Formula  Symmetry  Functional  Enthalpy of formation [eV per atom]  lab value
tetragonal Hg3WN4  I-42m  DFT-r2SCAN  0.5  -
orthorhombic ordered K0.5Na0.5AuTe  Amm2  vdW-DF  -0.6  -
tetragonal CuLu3Sb2Te2  P-4m2  DFT-HSE06  -0.8  -
monoclinic ordered Cs0.5K0.5LiSnS2  Cm  DFT-PBEsol  -1.0  -
tetragonal BeZnTe2  I-42d  DFT-r2SCAN  -0.5  -
CuAu-ordered InCuS2  -  MS1  -0.5  InCuS2 (I-42d): formation enthalpy = -222 kJ/mol (give or take 0.034, from 902 to 1,110 K, by Knudsen-cell mass spectrometry)
cubic SrGeBr6  Fm-3m  DFT-HSE06  -1.0  -
tetragonal ZrZn2Ge  P4/mmm  DFT (LDA)  -0.5  -